Within r²SCAN, orthorhombic CoCu₂S₃ (#59) (+1% uniaxial strain along [001]) is found to have a lattice constant a of 3.726 Å, a lattice constant b of 11.18 Å, a lattice constant c of 5.163 Å, a density of 4.357 g/cm³, a mean distance to the nearest neighbour of 2.149 Å and a shortest distance from Cu to its first shell of neighbours of 2.231 Å. orthorhombic Sn₂PbCo₃Ca₃ (#44) was studied in GGA-PBE, where its lattice constant a equals 4.621 Å, its lattice constant b equals 22.90 Å and its lattice constant c equals 7.352 Å. Within r2SCAN+D3(BJ), 3R-molybdenum diselenide is found to have a lattice constant a of 3.304 Å, a lattice constant c of 19.48 Å, a density of 6.869 g/cm³ and a mean distance to the nearest neighbour of 2.525 Å. Measurements on it find a = 3.292, c = 19.392 Å (3-layer polytype, powder). Measurements on MoSe2 (P63/mmc) find a density of 6.9 g/cm³. Mo4GaGeC2 (P-6m2) was studied in r²SCAN, where its lattice constant a equals 3.109 Å, its lattice constant c equals 12.73 Å, its density equals 8.574 g/cm³ and its mean distance to the nearest neighbour equals 2.271 Å. Cu2SiSe3 (Cc) was studied in r²SCAN, where its lattice constant a equals 6.678 Å, its lattice constant b equals 11.73 Å, its lattice constant c equals 6.680 Å, its density equals 5.246 g/cm³, its mean distance to the nearest neighbour equals 2.322 Å and its β of the conventional cell equals 108.5 °. In experiments on Cu2SiSe3 (Cc), a = 6.669, b = 11.797, c = 6.633 Å (single crystal, single-crystal X-ray diffraction, on the paper's own axes) and the density is 5.237 g/cm³ (β, monoclinic, X-ray density). monoclinic Ni₈Pt₂Co (#12) (-1% biaxial strain in the (010) plane) was studied in GGA-PBEsol, where its lattice constant a equals 12.68 Å, its lattice constant b equals 3.625 Å, its lattice constant c equals 5.607 Å, its density equals 12.32 g/cm³, its mean distance to the nearest neighbour equals 2.420 Å and its shortest distance from Co to its first shell of neighbours equals 2.414 Å. PtNiCu2Al6 (P3m1) was studied in r²SCAN, where its lattice constant a equals 4.140 Å, its lattice constant c equals 9.899 Å, its density equals 6.133 g/cm³ and its mean distance to the nearest neighbour equals 2.433 Å. HT-LCO was studied in GGA-PBEsol, where its lattice constant a equals 2.815 Å, its lattice constant c equals 13.80 Å, its density equals 5.148 g/cm³ and its mean distance to the nearest neighbour equals 1.951 Å. Measurements on it find a = 2.817, c = 14.065 Å (O3 layered alpha-NaFeO2 type, 295 K, hexagonal setting, powder neutron diffraction) and a density of 5.05 g/cm³ (layered rhombohedral). Within r²SCAN, hexagonal Al₆Zn₂Fe (#189) (+0.5% biaxial strain in the (0001) plane) is found to have a lattice constant a of 7.125 Å, a lattice constant c of 2.997 Å, a density of 4.392 g/cm³, a mean distance to the nearest neighbour of 2.528 Å, a shortest distance from Fe to its first shell of neighbours of 2.428 Å and a longest distance from Fe to its first shell of neighbours of 2.589 Å. triclinic Pb₂Mg₂SbPAs₂ (#1) was studied in r²SCAN, where its lattice constant a equals 6.201 Å, its lattice constant b equals 6.232 Å, its lattice constant c equals 12.44 Å, its density equals 5.290 g/cm³ and its mean distance to the nearest neighbour equals 2.635 Å. Within r²SCAN, tetragonal InZn₂Sb₂ (#139) is found to have a lattice constant a of 4.041 Å, a lattice constant c of 15.51 Å, a density of 6.412 g/cm³ and a mean distance to the nearest neighbour of 2.883 Å. Within r²SCAN, orthorhombic CrTa₁₁ (#65) (+2.4% biaxial strain in the (001) plane) is found to have a lattice constant a of 4.745 Å, a lattice constant b of 14.21 Å, a lattice constant c of 6.378 Å, a density of 15.77 g/cm³, a mean distance to the nearest neighbour of 2.806 Å and a shortest distance from Cr to its first shell of neighbours of 2.757 Å.